Q: What does r²SCAN give for intermetallic Ca3Ag3Ga8 (Immm, No. 71)?
A: The ⟨γ⟩_Wulff is 0.97 J/m2, the fraction of the Wulff shape covered by the predominant {hkl} family is 26 %, the flatness of the equilibrium crystal habit is 1.02, the elongation of the equilibrium crystal habit is 1.02, the ECS sphericity is 0.97 and the formation energy E_f of 5 nm NPs is -0.284 eV atom⁻¹.

Task: estimate the HSE06 result for magnesium tungsten oxide (Mg3WO6) (R-3, No. 148).
Answer: bulk modulus K at the HSE06 level 145 GPa, modulus of rigidity from HSE06 71 GPa and Young's modulus E from the HSE06 hybrid functional 183 GPa

When K2Sn2O3 (R-3m) is measured, the volume is 21.28 Å³/atom (diffraction).
Task: estimate the r²SCAN result for potassium tin oxide (K2Sn2O3) (I2_13, No. 199).
Answer: average volume per atom 20.9 A^3/atom

Q: What does the study of doping limits (r²SCAN+rVV10, against HSE06's band edges) give for Ba2Ca2Bi3 (C2/m)?
A: The depth of the n-type pinning level below the bottom of the conduction band is -0.43 eV, the p-type pinning energy relative to the VBM is 0.27 eV and the higher of the two doping limits, each measured into the gap from its band edge is 0.27 eV.

Q: What does HSE06 give for CdAl4Sb4S (I-4)?
A: The calculated VBM–CBM gap is 1.63 eV.

Task: estimate the r²SCAN+rVV10 result for GaZn2O2N (Cmc2_1, No. 36).
Answer: net spin moment 0.00 Bohr magnetons per atom

Q: What does the RPA on a reaction (on r²SCAN's orbitals) give for orthorhombic Mo2C (reaction: uptake_O2)?
A: The energy released by reactive uptake of O2 in the random-phase approximation is 5.84 eV per molecule.

Task: estimate the r²SCAN+rVV10 result for the (110) face of zirconium zinc nitride (Zr3Zn3N) (Fd-3m, No. 227).
Answer: surface energy 2.18 J/m2

Task: estimate the r²SCAN+rVV10 result for CaGeF6 (Fm-3m, No. 225).
Answer: calculated density 2.88 g/cm³, formation energy ΔE_cp relative to the most competing phases 20 meV per atom and E_coh 4.76 eV atom⁻¹

Task: estimate the r²SCAN result for hafnium copper silicide (HfCuSi2) (P4/nmm, No. 129).
Answer: surface energy of the most stable facet and termination 1.65 J/m2

Q: What does r²SCAN give for iron beryllium boride (FeBeB) (Pnma, No. 62)?
A: The largest local moment is 2.12 μ_B, the saturation magnetization is 0.00 T, the abs((N_↑ − N_↓)/(N_↑ + N_↓)) at E_F is 0.00 % and the magnetic energy difference ΔE = E_other − E_FM (lowest-energy other order) is -96 meV per magnetic atom.

Q: What does r²SCAN give for Tl3SbO7 (Cmcm, No. 63)?
A: The average volume per atom is 13.3 A^3/atom.

Task: estimate the DD-RSH-CAM result for sodium calcium aluminum phosphide (Na3Ca3AlP4) (P6_3mc, No. 186).
Answer: calculated VBM–CBM gap 2.24 eV

Q: What does r²SCAN+D4 give for ordered GaSe0.5S0.5 (Pnma, No. 62)?
A: The interlayer sliding barrier is 1.29 meV/Å^2.

Task: estimate the r²SCAN result for MoCu8Ag16P7Se32 (P1, No. 1).
Answer: shear modulus G 14 GPa and Young's modulus 38 GPa

Q: What does r²SCAN+rVV10 give for silver bismuth bromide (AgBiBr4) (P2/m, No. 10)?
A: The net spin moment is 0.00 Bohr magnetons per atom.

Task: estimate the r²SCAN+rVV10 result for AgIn3P2Te2 (P-4m2).
Answer: calculated density 5.47 g/cm³, formation energy ΔE_cp relative to the most competing phases 25 meV per atom and E_coh 3.22 eV atom⁻¹

In the lab, Sr2SiS4 (P21/m) shows a band gap of 4.35 eV (monoclinic P21/m, powder, diffuse reflectance).
Task: estimate the r²SCAN result for Sr2SiS4 (P2_1/m, No. 11).
Answer: calculated minimum direct band gap 3.57 eV

Q: What does HSE06, as a correction to r²SCAN+rVV10 give for the (100) surface of Ag2CdSiTe2Se2 (C2)?
A: The ionization energy (HSE06) is 5.23 eV and the electron affinity χ of the lowest-energy surface calculated with HSE06 is 3.78 eV.

Task: estimate the r²SCAN result for the (01-12) surface of Fe5Ge (P-3m1).
Answer: surface energy 2.06 J/m2

Q: What does r²SCAN give for Lu4GeSe3 (I4/mmm, No. 139)?
A: The calculated density is 9.29 g/cm³, the formation energy ΔE_cp relative to the most competing phases is -6 meV per atom, the E_coh is 5.29 eV atom⁻¹ and the total DOS at the Fermi energy is 0.30 per eV per atom.

Q: What does HSE06 give for AlAgTeS (Cc, No. 9)?
A: The calculated minimum direct band gap is 2.43 eV and the calculated fundamental gap including spin–orbit effects is 2.37 eV.

Task: estimate the r²SCAN result for titanium molybdenum germanide (Ti2MoGe6) (C222, No. 21).
Answer: bulk modulus K 141 GPa

In the lab, P4S7 (P21/c) shows a formation enthalpy of -323.3 kJ/mol (298 K).
Q: What does r²SCAN+rVV10 give for P4S7 (P21/c)?
A: The formation enthalpy is -0.22 eV atom⁻¹.